Within r²SCAN, trigonal Y4O in P-3m1, no. 164 is found to have a computed energy gap of 0.00 eV. rhombohedral LaCu4P2 in R-3m, no. 166 was studied in LDA, where its bulk modulus B0 equals 140 GPa. tetragonal CoCuBe2 in P4/mmm, no. 123 was studied in r²SCAN, where its max. atomic moment equals 1.12 μB, its μ_0M_s equals 0.00 T, its abs((N_↑ − N_↓)/(N_↑ + N_↓)) at EF equals 0.00 % and its energy advantage of parallel spin alignment over the best alternative arrangement equals -55 meV per magnetic atom. Within r²SCAN, tetragonal Mg8RhTi31N40 in P4/m, no. 83 is found to have an elastic shear modulus of 196 GPa and a modulus of elasticity of 473 GPa. Within HSE06, triclinic SrLaZnSbO6 in P-1, no. 2 is found to have a computed min. direct gap of 4.30 eV and a computed Eg^SOC of 4.30 eV. Within HSE06, monoclinic ordered Sb2Te0.5Se2.5 in Cm, no. 8 is found to have a computed energy gap of 0.77 eV. Within RPBE, the (1 1 1) facet of orthorhombic PrOs2B2 in Fddd, no. 70 (remark: on (111), nearest to B and Os) is found to have a dissociative adsorption barrier of gas-phase N2 (RPBE) of 0.38 eV, a ΔE‡(N2* dissociation, RPBE) of 1.43 eV, a RPBE transition-state energy for N2 dissociation of 0.38 eV and a dissociative chemisorption energy of N2 with fragments on neighbouring sites at the RPBE level of -0.89 eV. Within r²SCAN, cubic Lu3Al3V2O12 in Ia-3d, no. 230 (remark: the magnetic order is undecided) is found to have a magnetic moment of 0.20 μ_B/atom. monoclinic ScClF2 in C2/m, no. 12 was studied in HSE06+D3, where its computed energy gap equals 5.76 eV. Within the study of a defect (r2SCAN+rVV10, against HSE06's band edges), an interstitial H atom (H_i) in trigonal Cd2Sn2TeI6 in P-3m1, no. 164 is found to have a ΔEf of the defect at midgap under optimal growth conditions for its formation of 1.42 eV. Within r²SCAN, triclinic Sr4AgO6 in P-1, no. 2 is found to have an elastic shear modulus of 40 GPa and a modulus of elasticity of 103 GPa. Within r²SCAN, HfTa16B4C15 in P-3m1 is found to have a computed energy gap of 0.00 eV. tetragonal BaZr2Ru3 in P4/mmm, no. 123 was studied in PBEsol, where its ΔHf equals -0.17 eV per atom. The (1 1 -1) facet of monoclinic NaSn2O3(OH)3 in Cm, no. 8 was studied in r2SCAN+rVV10, where its surface energy γ equals 0.93 J m⁻². The (0001) facet of hexagonal La2CuGa3 in P-6m2, no. 187 was studied in r²SCAN, where its surface energy γ equals 1.25 J m⁻². The (11-22) facet of hexagonal MgAu2Ga in P63/mmc, no. 194 was studied in r²SCAN, where its work function Φ equals 4.23 eV. Within HSE06, cubic double perovskite Ba2CaMoO6 is found to have a computed min. direct gap of 3.51 eV. Within HSE06+D3, orthorhombic RuMo17S36 in Amm2, no. 38 is found to have a ΔHf of -0.92 eV per atom. Within r²SCAN, the (0001) surface of BaAl2O4 in P63/mcm is found to have a H2O adsorption energy of -1.13 eV. cubic Ni16Si7PoO32 in P-43m, no. 215 was studied in B3LYP, where its mean atomic volume equals 9.9 Å^3/atom. Within the study of a defect (r2SCAN, along one configuration coordinate), Sr-site Na (Na_Sr) in cubic SrPbSe2 in Fd-3m, no. 227 is found to have a FWHM of the defect emission band at room temperature of 0.37 eV and a HR factor of the defect of 30.5. monoclinic TiW3O5(PO4)4 in Pc, no. 7 (without spin polarization) was studied in r2SCAN+U, where its ΔHf equals -2.41 eV per atom. Within r²SCAN, monoclinic Cs2GaAlTi2O8 in P21, no. 4 is found to have a bulk modulus B0 of 35 GPa. As measured, SnSe (Pnma) has a band gap of 0.9 eV (orthorhombic GeS type). α-SnSe in Pnma (start: r²SCAN) was studied in GW (G₀W₀@r2SCAN), where its computed energy gap equals 1.31 eV. triclinic PbMg39O40 in P-1, no. 2 was studied in HSE06, where its computed energy gap equals 4.08 eV. cubic Co3CdN in Pm-3m, no. 221 was studied in r²SCAN, where its magnetic moment equals 0.75 μ_B/atom. trigonal Sr2Ca3V3O13 in P-3, no. 147 was studied in r2SCAN+U, where its ΔHf equals -2.98 eV per atom. The (001) surface of Cs3Li2GeAsP2 in P-1 (against: water) was studied in r2SCAN+rVV10, where its ionization energy (IE) calculated with a semilocal XC functional equals 1.47 eV and its CBM depth below vacuum (semi-local functional) equals 0.17 eV. Within RPBE, the (1 0 0) facet of monoclinic Ti7Rh10Ga3 in C2/m, no. 12 is found to have a ΔE_CO* (RPBE) of -1.37 eV. LiSm2SbO6 in P21/c was studied in r²SCAN (remark: 4f moments left out), where its magnetic moment equals 0.00 μ_B/atom. The (10-10) facet of hexagonal Ti2TaMoC4 in P63/mmc, no. 194 was studied in r²SCAN, where its surface energy γ equals 2.36 J m⁻². Within HSE06, rhombohedral Sr2Al2Ge2Te in R-3m, no. 166 is found to have a computed energy gap of 0.10 eV.